Computed values

ZrSi (space group Cmcm) was studied in DFT-PBE, where its mean atomic volume equals 20.7 A^3/atom. When it is measured, the volume is 17.49 Å³/atom (diffraction). Within PBE+U, rhombohedral Cl6 Eu1 Rb4 (space group R$\bar{3}$c, rhombohedral) is found to have a lattice constant a of 13.02 Å and a c-axis lattice parameter of 16.06 Å. Within PET-MAD-S 1.6 (machine-learned potential), wurtzite ZnS (space group P6$_3$mc, hexagonal) is found to have a Voigt–Reuss–Hill shear modulus of 33.11 GPa, an E$_{Hill}$ of 86.66 GPa, an elastic constant C$_{11}$ of 122.1 GPa, an elastic constant C$_{12}$ of 56.36 GPa, an elastic constant C$_{13}$ of 45.05 GPa and an elastic constant C$_{33}$ of 142.5 GPa. In the lab, ZnS (P63mc) shows a shear modulus of 33.3 GPa (single crystal), a Young's modulus of 87.3 GPa (single crystal), a C11 of 131.2 GPa, a C12 of 66.3 GPa, a C13 of 46 GPa (single crystal, ultrasonic) and a C33 of 140 GPa (single crystal, ultrasonic). Within GFN1-xTB (tight binding), monoclinic Ge1 Ni4 Si3 (space group Pm, monoclinic) (+2% biaxial strain in the (001) plane) (remark: doubtful: it relaxed to a cell whose proportions differ from the given one's by over 8%) is found to have an E(ε) − E(0) of 3.731 meV atom⁻¹ and a mean in-plane normal stress in the tension-positive convention of 2.255 GPa.